Calculated properties

PET-OMat-S (machine-learned potential) predicts that Ag1 Br4 Cu1 Rb1 (space group I4̄m2) has a C44 of 3.89 GPa, a Poisson's ratio (Voigt–Reuss–Hill average) of 0.280, an aggregate compressional wave velocity V_P of 2.685 km/s, an isotropic aggregate V_S of 1.484 km/s and a Debye temperature Θ_D from the average sound velocity of 147.8 K.
WC gives In2 N6 Sc3 Y1 (space group Cm) (remark: doubtful: it includes the strain energy of another functional's geometry) a formation energy per atom of -1.5 eV per atom.
PET-OMat-S (machine-learned potential) gives HfTa3Si4 (space group Pmm2) (remark: without LO-TO splitting) a top zone-centre optical mode of 387 1/cm.
DFT (PBEsol) predicts that B4 Co3 Fe1 Y2 (space group C222) (+3.6% [001] uniaxial strain) has an average volume per atom of 12 Å^3/atom.
optB88-vdW gives W4S3Se2Te3 (space group Pm) (-1.5% biaxial strain in the (001) plane) a calculated band-gap energy of 0.0 eV.
DFT (PBEsol) predicts that Co1 Fe1 Si4 (space group R3̄m) (+1.2% biaxial strain parallel to (0001)) has an average DOS within approximately ±0.2 eV of the Fermi level of 0.586 states/eV per atom and an average in-plane normal stress (+ tensile, − compressive) of 3.277 GPa.
DFT (PBE) predicts that Ag1 B2 Li1 Si2 (space group P3̄m1) (P = 3 GPa) has an a of 3.410 Å, a lattice parameter c of 7.775 Å, a theoretical density of 4.085 g/cm3 and a mean nearest-neighbour distance of 2.225 Å.
DFT (PBE) predicts that Al1 Ga2 O6 Sc1 (space group R3) has an electron effective mass of 0.35 m_e.
r2SCAN meta-GGA predicts that Ag3 Al8 Cu1 (space group C222) (+0.8% biaxial strain parallel to (001)) (remark: doubtful) has an average DOS within approximately ±0.4 eV of the Fermi level of 0.302 states/eV per atom and a strain energy of 1.079 meV atom⁻¹.
In the lab, unstrained Zr (P63/mmc) shows a band gap of 0 eV (a metal, no gap). DFT (PBE) predicts that alpha-Zr (space group P6₃/mmc) (+3% biaxial strain parallel to (101̄0)) has a calculated band-gap energy of 0.0 eV.
DFT (PBEsol) predicts that Cd2 Te3 Zn1 (space group Imm2) (-0.75% [001] uniaxial strain) has an a of 4.489 Å, a lattice parameter b of 13.49 Å, a lattice parameter c of 6.316 Å, a theoretical density of 5.842 g/cm3, a mean nearest-neighbour distance of 2.688 Å and a shortest Zn nearest-neighbour distance of 2.625 Å.
PET-OMAD-S (machine-learned potential) gives CsLi3S2 (space group P-3m1) a formation energy per atom of -1.0 eV per atom.
DFT (PBEsol) predicts that Ag1 Cu2 Sn1 (space group R3̄m) has an average volume per atom of 15 Å^3/atom.
DFT-LDA predicts that Ge4 S2 Se1 Te1 (space group Pm) has a calculated E_g (direct) of 0.698 eV.
Measurements on Au2 Th1 (P6/mmm) at ambient pressure find a volume of 22.06 Å³/atom (diffraction). LDA+U gives Au2 Th1 (space group P6/mmm) (P = 3 GPa) an average volume per atom of 21 Å^3/atom.
PET-OMat-S+D3(BJ) (machine-learned potential) gives AlB5N6 (space group P-62m) an average volume per atom of 9 Å^3/atom.
DFT (PBEsol) predicts that Ba6VSiO10 (space group I-42m) has a theoretical density of 5.802 g/cm3, a mean nearest-neighbour distance of 2.150 Å, an a of 7.262 Å, a lattice parameter c of 11.54 Å and an average nearest-neighbor distance at the 4-coordinate V site of 1.775 Å.
In experiments on In (I4/mmm), the volume is 26.02 Å³/atom (diffraction). DFT (PBE) predicts that In (space group Cmce) has an average volume per atom of 31 Å^3/atom.
DFT-LDA predicts that Al1 K1 O6 Ru2 (space group Imm2) (+0.5% biaxial strain parallel to (001)) (remark: doubtful: the average over energy may be far from the value at the Fermi level itself, and can even change the other way) has an average DOS within approximately ±0.2 eV of the Fermi level of 0.660 states/eV per atom.
When GaP (zincblende, F-43m) is measured, the hole mass is 0.5 m_e (300 K). DFT (PBE) predicts that wurtzite GaP has a hole conductivity effective mass (directional harmonic mean) of 0.241 m_e.
In the lab, HfSiO4 (hafnon, I41/amd) shows a density of 6.976 g/cm³ (X-ray). DFT (PBE) predicts that HfSiO4 (space group Pmc21) has a theoretical density of 3.682 g/cm3, a mean nearest-neighbour distance of 1.734 Å, an a of 5.922 Å, a lattice parameter b of 7.972 Å, a lattice parameter c of 5.170 Å and an average nearest-neighbor distance at the 4-coordinate Hf site of 1.947 Å.
DFT (PBEsol) predicts that Lu1 O4 Ta1 (space group P4̄m2) (P = 4.5 GPa) (remark: doubtful) has a hole conductivity effective mass (directional harmonic mean) of 1.266 m_e.
DFT (PBEsol) predicts that N8 Nb7 Ti1 (space group P2/m) has an average DOS within approximately ±0.4 eV of the Fermi level of 0.412 states/eV per atom.
DFT-LDA gives Ca2LaCP (space group P4mm) (at 2 GPa) an average DOS within approximately ±0.2 eV of the Fermi level of 0.109 states/eV per atom.
PET-OMat-S (machine-learned potential) gives Hf1 N6 Ti2 Zr3 (space group Cm) a formation energy per atom of -1.8 eV per atom.
HSE06@PBE predicts that Ge1 H2 O4 Pb1 (space group I4̄2d) (P = 6 GPa) has a calculated band-gap energy of 5.2 eV.
PW91 gives ordered Ge₁.₅Si₁.₅N₄ (space group Cc) a calculated E_g (direct) of 3.168 eV.
PET-OMat-S (machine-learned potential) gives Ir1 Mg1 O6 Sr2 (space group Fm3̄m) (-1.2% biaxial strain parallel to (001)) (remark: not the ground state) an average volume per atom of 12 Å^3/atom.
DFT-LDA gives KLaTi2O6 (space group P4/mmm) (+3% uniaxial strain along [100]) an average volume per atom of 12 Å^3/atom.
DFT (PBE) gives TiNiAl2 (space group Pmn21) a calculated band-gap energy of 0.0 eV.
RPBE gives Ba2 O6 Ti1 Zr1 (space group P4/mmm) (+3% [110] uniaxial strain) an average volume per atom of 15 Å^3/atom.
SevenNet-0+D3(BJ) (machine-learned potential) predicts that Ba2 Si1 (space group Pnma) (remark: doubtful: it relaxed to a cell whose proportions differ from the given one's by over 8%) has an average volume per atom of 38 Å^3/atom.